Calculated properties

GGA-PBEsol gives orthorhombic Ta2Ru2GaAl (Amm2) (remark: doubtful: it relaxed to a cell whose proportions differ from the given one's by over 8%) a volume of 14.9 Å³/atom.
r2SCAN meta-GGA predicts that Zr2MoGe2 (P4/mbm) has a volume of 17.9 Å³/atom.
HSE06 hybrid DFT predicts that BaPb3Se4 (P4/mmm) has a volume of 31.2 Å³/atom.
PET-OMat-S (machine-learned potential) gives tetragonal Pd3AuZn4 (P4/mmm) a volume of 14.9 Å³/atom.
HSE06+D3 predicts that Sb2SnTe5 (P1) has a volume of 39.8 Å³/atom.
r2SCAN meta-GGA gives Al3GaGe2O10 (Cm) a volume of 10.1 Å³/atom.
r2SCAN meta-GGA predicts that cubic Mo3Ir (Pm-3n) has a volume of 15.4 Å³/atom.
r2SCAN meta-GGA gives rhombohedral Pt4Ag (R-3m) a volume of 15.6 Å³/atom.
DFT-LDA predicts that hexagonal Sc6PtSe2 (P-62m) has a volume of 18.9 Å³/atom.
GGA-PBEsol predicts that monoclinic Pt2AuZn6 (C2/m) has a volume of 14.2 Å³/atom.
r2SCAN meta-GGA predicts that tetragonal Ru2NiGeSi2 (P4/mmm) has a volume of 12.4 Å³/atom.
r2SCAN meta-GGA gives orthorhombic Ti2Ru (Fmmm) a volume of 15.2 Å³/atom.
r2SCAN meta-GGA predicts that MgHg4SSe4 (Cm) has a volume of 28.3 Å³/atom.
MACE-MPA-0 (machine-learned potential) predicts that tetragonal LaCo4B4 (P42/n) has a volume of 10.6 Å³/atom.
GGA-PBEsol predicts that B2 TmAu has a volume of 22.1 Å³/atom. Experiment gives it a volume of 21.73 Å³/atom (diffraction).
GAM predicts that orthorhombic BaSrNi2Zn2Ge4 (C222) has a volume of 20.5 Å³/atom.
r2SCAN meta-GGA predicts that SrLaPd2As2 (P-3m1) has a volume of 23.1 Å³/atom.
GGA-PBEsol gives monoclinic Pb3SnSe4 (C2/m) a volume of 27.8 Å³/atom.
r2SCAN+rVV10 predicts that BiGaO3 (P21/c) has a volume of 13.8 Å³/atom.
HSE06 hybrid DFT gives monoclinic ordered Pt2Al1.5In1.5 (Cm) a volume of 17.9 Å³/atom.
mBEEF predicts that Ta3Au (P4/mmm) has a volume of 17.1 Å³/atom. Measurements on Ta3Au (Pm-3n) find a volume of 17.78 Å³/atom (diffraction).
GGA-PBEsol gives orthorhombic ordered InP0.4Sb0.6 (Immm) a volume of 24.5 Å³/atom.
r2SCAN+D3(BJ) predicts that monoclinic Zr2TaS5Te (Cm) has a volume of 23.2 Å³/atom.
AM05 gives trigonal PbBiSbO6 (P312) a volume of 15.5 Å³/atom.
GGA-PBEsol gives orthorhombic MgCdZnSe3 (Imm2) a volume of 25.5 Å³/atom.
rVV10 predicts that monoclinic HfTiSnS6 (Cm) has a volume of 22.3 Å³/atom.
GGA-PBEsol predicts that cubic IrIn2 (Fm-3m) has a volume of 21.1 Å³/atom.
rVV10 predicts that Zn5HgS6 (P1) has a volume of 19.5 Å³/atom.
PET-OMAD-S (machine-learned potential) predicts that tetragonal YGa6 (P4/nbm) has a volume of 18.5 Å³/atom. When it is measured, the volume is 19.07 Å³/atom (diffraction).
PET-OMat-S (machine-learned potential) predicts that monoclinic Sn2Ge8S2Te7Se (Pm) has a volume of 27.5 Å³/atom.
MACE-MPA-0 (machine-learned potential) gives monoclinic SrLaGa2 (P21/m) a volume of 29.9 Å³/atom.
SevenNet-l3i5 (machine-learned potential) predicts that Sc3CuZn3Si2 (P-62m) has a volume of 16.4 Å³/atom.